crystal	symmetry	system	method	remark	result	measured
AgZnIn2	R-3m	+2.4% biaxial strain in the (0001) plane	HSE06	doubtful: the k-mesh, or the interpolation on it, may be too coarse	near-Fermi-level density of states (DOS, window half-width ≈ 0.2 eV) 0.292 states/eV per atom; avg. Fermi velocity vF 10.47 10⁵ m/s	-
NiAg5In4	C2/m	+2.4% biaxial strain in the (001) plane, other dimensions held	PET-OMat-S (machine-learned potential)	-	strain energy Es 9.471 meV atom⁻¹; avg. in-plane stress (+ = tension) 2.771 GPa	-
SrCrSi4O10	P4/ncc, #130	-	HSE06	-	net spin moment 0.25 μ_B/atom	-
Mo2SnC	R3m, #160	-	r²SCAN	-	cell volume per atom 14.7 Å3/atom	-
Rb3K2LiP2	R-3m, #166	-	HSE06	-	K0 16 GPa	-
PbSnO3	Fd-3m	-	N12	-	calculated E_gap 0.00 eV	band gap 2.8 eV (powder, UV-vis diffuse reflectance)
Se	R-3m, #166	-	r²SCAN+D3(BJ)	doubtful	a 5.135 angstrom	-
Pt3Cu4	R3m, #160	(0001) in-plane biaxial strain of +2%	r²SCAN	-	strain component in the direction normal to (0001) -1.839 %	-
AgCuIn2S4	I-42m, #121	-	PBEsol+D3(BJ)	-	enthalpy of formation -0.58 eV/atom	-
Ru2NiGeSi2	P4/mmm	-	SevenNet-l3i5 (machine-learned potential)	without LO-TO splitting	highest Γ-point phonon frequency 358 cm⁻¹	-
Rh2O3(II)-type Fe2O3	-	(100) in-plane biaxial strain of -2.25%	r²SCAN	-	distance from iron to the furthest atom in its first coordination sphere 2.255 angstrom; strain component in the direction normal to (100) 2.806 %	-
FeTl5Cd	Ama2, #40	-	SevenNet-l3i5 (machine-learned potential)	doubtful: it relaxed to a cell whose proportions differ from the given one's by over 8%	lowest zone-center optical phonon frequency (negative if imaginary) 12.48 cm⁻¹	-
C20H20AsF6O4S12	P-1, #2	2 GPa	rVV10	-	a 5.296 angstrom; b 9.094 angstrom; c-axis length 15.61 angstrom; mass per unit volume 2.196 g/cc; mean NN distance 1.351 angstrom; smallest first-neighbour distance of hydrogen 1.091 angstrom	C20H20AsF6O4S12 (P-1): a = 5.752, b = 9.428, c = 15.874 Å (single crystal, 293 K, single-crystal X-ray diffraction, on the paper's own axes)
C6H2F4O2	P2_1/c, #14	1 GPa	rVV10	-	cell volume per atom 9.9 Å3/atom	-
Hg2Mg4SeTe5	P3m1	-	HSEsol	-	calculated E_gap 0.92 eV	-
MoW6	C2/m, #12	6 GPa	GFN1-xTB (tight binding)	-	cell volume per atom 16.9 Å3/atom	-
CH3SiNO	Pnma, #62	4 GPa	HSE06+D3(BJ)	-	calculated minimum direct band gap 6.809 eV	-
CoPdSn6	R-3, #148	-	PBEsol	-	calculated E_gap 0.00 eV	-
Sc2O2Se	Immm, #71	-	PBE0	-	cell volume per atom 16.6 Å3/atom	-
Cd4S2SeTe	P-4m2, #115	-	HSE06	-	a 4.333 angstrom; c-axis length 12.21 angstrom; mass per unit volume 5.218 g/cc; mean NN distance 2.616 angstrom	-
Sn3Ge4SeTe6	C2/m, #12	-	PBEsol	-	enthalpy of formation -0.17 eV/atom	-
LiNb13O33	C2/m, #12	shear strain of +2.25% between the [100] and [010] directions	PBEsol	doubtful: the cells may differ in a second way, such as a distortion that only some of them made, so their differences needn't come from the stated change	calculated E_gap 1.78 eV	-
In2Ga3N5	R3m, #160	-	MACE-MPA-0 (machine-learned potential)	-	cell volume per atom 13.4 Å3/atom	-
InBiSe2	R3m, #160	-	rVV10	doubtful: the gap is so narrow that the bands may be inverted	mh* (harmonic average over directions) 0.127 m_0	-